DFT results

crystal  symmetry  case  method  result  experiment
YAlO₃ perovskite  -  -  DFT-r2SCAN  density 5.35 g/cm³; E_hull (compound itself excluded from the hull) -2 meV/atom; cohesion energy 6.88 eV/atom  density 5.35 g/cm³ (orthorhombic, single crystal, undoped)
MnCo₂  P-3m1  -  DFT-r2SCAN  density 8.08 g/cm³; E_hull (compound itself excluded from the hull) 108 meV/atom; cohesion energy 4.27 eV/atom; electronic DOS g(EF) 0.59 per eV per atom  -
Li₂O  Fm-3m  -  r2SCAN+rVV10  formation energy per atom -2.00 eV/atom  formation enthalpy -598 kJ/mol (298 K, Kubaschewski thermochemical tables)
RbCu₂S₃  Cmcm  (150) facet  DFT-r2SCAN  vacuum work function 4.00 eV  -
ZrV₃O₉  C2  -  r2SCAN+U  density 3.64 g/cm³; E_hull (compound itself excluded from the hull) 69 meV/atom  -
Ni₅O₄(AsO₄)₂  C2/m  -  DFT-r2SCAN  density 5.27 g/cm³; E_hull (compound itself excluded from the hull) 39 meV/atom; cohesion energy 4.47 eV/atom; electronic DOS g(EF) 0.24 per eV per atom  -
monoclinic NaMnO₂  -  -  r2SCAN+U+rVV10  calculated energy gap 2.13 eV  -
BiInTe  P21/m  -  DFT-HSE06  calculated Eg^dir 0.80 eV  -